At the HSE06 level, spinel silver molybdate shows a calculated energy gap of 3.65 eV. In the lab, Ag2MoO4 (Fd-3m) shows an optical gap of 3.38 eV (the highest of five samples, the lowest being 3.30 eV, at an unstated temperature, by diffuse reflectance, on a powder).
At the PBEsol level, ErZn2 in Imma (remark: 4f moments left out) shows a magnetic moment of 0.00 μB/atom.
According to HSE06, intrinsic part, bands filled at 300 K, PdPtB in Fdd2 has a HSE06 SHC of 16 ħ/e S/cm and a σSH (HSE06, spin ∥ spin current) of 244 ħ/e S/cm.
According to HSE06, ZnAlAsS in Pmn21 (temperature: 300, grain: 20) has a κL,c (300 K, BTE, HSE06) of 17.17 W m⁻¹ K⁻¹.